| Crystal | Symmetry | System | Functional | Remark | Result | experiment |
|---|---|---|---|---|---|---|
| Zr₂SSe₃ | Cm, monoclinic | 2D form, thickness of 2 layers | r2SCAN+D3(BJ) | - | cleaving energy 0.35 J/m^2 | - |
| CaAgP (calcium silver phosphide) | P-62m, hexagonal | - | GGA-PBEsol | - | length of lattice vector a 6.924 Å; c 4.145 Å; ρ 5.179 g/cc; avg. NN distance r_NN 2.719 Å; minimum interatomic distance 2.638 Å | a = 7.045, c = 4.174 Å (diffraction) |
| TaTiZnSi (tantalum titanium zinc silicide) | Fmmm, orthorhombic | - | GGA-PBEsol | - | ρ 9.023 g/cc; avg. NN distance r_NN 2.736 Å; length of lattice vector a 5.525 Å; lattice parameter b 7.765 Å; c 11.06 Å; mean nearest-neighbour (NN) distance of titanium for a coordination number of 12 2.755 Å | - |
| rock-salt PbTe | Fm-3m, cubic | - | PET-OMat-S (machine-learned potential) | - | heat of formation -0.41 eV/atom | formation enthalpy = -70.8 kJ/mol (altaite, 298.15 K) |
| Y2TaNbO8 | C2 | Zr substituting for Y (site 2 of 2), 1 in 4 | rSCAN | - | net spin magnetic moment per cell 1 Bohr magnetons; largest on-site spin moment 0.716 Bohr magnetons | - |
| TiSiC₂ | R3m, rhombohedral | neutral Si on the Ti site, 28-atom supercell, elemental reference states | GGA-PBE | - | formation energy 0.06 eV | - |
| Sc-Au compound ScAu₂ | I4/mmm, tetragonal | (001) slab, 8.8 Å slab | GGA-PBE | - | DOS near E_F (about ±0.2 eV) 0.872 states/eV per atom | - |
| HfZrS₄ (hafnium zirconium sulfide) | C2/m, monoclinic | - | DFT-LDA | - | mean atomic volume 20.9 Å^3/atom | - |
| AlSe | C2/m | sheet, 2 layers | GLLB-SC | - | calculated VBM–CBM gap 2.77 eV | - |
| Co₄GeSi₃ | R3, rhombohedral | Ni substituting for Co (next to 6 Co, 1 Ge and 6 Si), 1 of 16 replaced | SCAN | doubtful: it includes the strain energy of another functional's geometry | substitution energy E_sub -0.08 eV | - |
| Fe3Ni4 | R3m | Mo substituting for Fe (site 2 of 3), 8.33% Mo | GGA-PBE | - | DOS near E_F (about ±0.4 eV) 1.235 states/eV per atom; spin polarization P close to the Fermi level -44.19 %; net spin magnetic moment per cell 34.34 Bohr magnetons; largest on-site spin moment 2.535 Bohr magnetons | - |
| BaNiS₂ (barium nickel sulfide) | P4/nmm, tetragonal | (001) slab, 8.8 Å slab | vdW-DF-cx | - | WF 4.10 eV | - |
| TiSnS₃Se | P3m1, trigonal | neutral Sn on the Ti site, 24-atom supercell, elemental reference states | r2SCAN+rVV10 | doubtful: it includes the strain energy of another functional's geometry | formation energy 3.23 eV | - |
| ZrSSe | P3m1, trigonal | 2D form, thickness of 2 layers | PBE+D3(BJ) | doubtful | ionization potential (IP) 5.72 eV | - |
| CuO (copper oxide) | - | 2D form | HSE | doubtful: this k-mesh is coarse for a metal | WF 4.93 eV | - |
| Sc₂In₃AlN₆ (scandium indium aluminum nitride) | C2/m, monoclinic | - | HSE | - | calculated lowest direct band-gap energy E_dir 3.191 eV | - |
| Ga₂O₃ (gallium oxide) | - | slab cut parallel to the (100) plane, around 12 angstroms thick, outermost gallium swapped out for indium | AM05 | - | electron affinity χ 4.80 eV | - |
| InGa₃AlP₅ (indium gallium aluminum phosphide) | R3m, rhombohedral | (11-20) slab, 3.9 Å slab | r²SCAN | - | electron affinity χ 3.64 eV | - |
| Ga₃As₂PO₁₂ | C2, monoclinic | - | SCAN | - | calculated VBM–CBM gap 4.25 eV | - |
| HfTi₂ZrSe₇Te | - | 2D form | GGA-PBEsol | - | heat of formation -1.14 eV/atom | - |
| fcc Ir | - | - | LDA (VWN) | - | DOS near E_F (about ±0.4 eV) 0.935 states/eV per atom; free-carrier plasma energy averaged over all directions 10.77 eV; ρ_0λ averaged over transport directions 3.657 10⁻¹⁶ Ω m² | Ir (Fm-3m): product of resistivity and mean free path = 3.8 10⁻¹⁶ Ω m² (film, 295 K, by Fuchs' model, Fuchs-Sondheimer fit of resistivity against thickness) |
| Bi₂Sb₂Se₃Te₃ | Cm, monoclinic | - | RPBE+D3 | doubtful: the gap is so narrow that the bands may be inverted | conduction-band effective mass 0.14 mₑ | - |
| Pt₂SSe₃ | P2/m, monoclinic | 2D form, thickness of 2 layers | rev-vdW-DF2 | doubtful: so small a gap may close between the k-points | calculated VBM–CBM gap 0.07 eV | - |
| ScNbC2 | R-3m | - | PET-OMat-S (machine-learned potential) | without LO-TO splitting | highest-frequency Γ mode without LO–TO splitting 673 cm⁻¹ | - |